Simulation summary

[PET-OMat-S (machine-learned potential)] RuCu6Pd2 (Immm): volume = 13 Å³/atom
[PET-OMat-S (machine-learned potential)] Hf2Fe2Ir2InGa (P-4m2, tetragonal): volume = 16 Å³/atom
[HSE12] ScCuPb (P6_3mc, hexagonal): volume = 20 Å³/atom
[PET-MAD-S 1.6 (machine-learned potential)] Au6Al (R-3, rhombohedral), pressurized to 5 GPa: volume = 17 Å³/atom
[HSE06] NiB4 (R-3m, rhombohedral), +0.8% biaxial strain parallel to (0001): volume = 7 Å³/atom
[PET-MAD-S 1.6+D3(BJ) (machine-learned potential)] Zr2TiSn2Se10 (P3m1), -0.8% uniaxial strain along [1-100]: volume = 25 Å³/atom
[r²SCAN] CoAgCu6 (Pmm2): volume = 12 Å³/atom
[GGA-PBEsol] BaAgBi (P6_3/mmc, hexagonal), +1.5% biaxial strain parallel to (11-20): volume = 33 Å³/atom; vs experiment: unstrained BaAgBi (P63/mmc): volume = 32.39 Å³/atom (diffraction)
[GGA-PBEsol] Rb2CuRhF6 (Fm-3m, cubic): volume = 14 Å³/atom
[GGA-PBEsol] KMnVF6 (P312): volume = 16 Å³/atom
[r²SCAN] Ca4NiS6 (R-3c, rhombohedral): volume = 21 Å³/atom
[GGA-PBEsol] Gd2CN2O2 (P-3m1, trigonal): volume = 14 Å³/atom
[GGA-PBEsol] LaPd3 (P6_3/mmc, hexagonal): volume = 18 Å³/atom; vs experiment: LaPd3 (Pm-3m): volume = 18.98 Å³/atom (diffraction)
[r²SCAN] UVC2 (Pnma, orthorhombic), [001] axis strained uniaxially by +2.25%: volume = 12 Å³/atom
[GGA-PBEsol] alpha-tungsten monocarbide, [11-20] axis strained uniaxially by +1.5%: volume = 10 Å³/atom; vs experiment: unstrained WC (P-6m2): volume = 10.38 Å³/atom (300 K, diffraction)
[GGA-PBEsol] Ba2AgIn7 (P-4m2): volume = 28 Å³/atom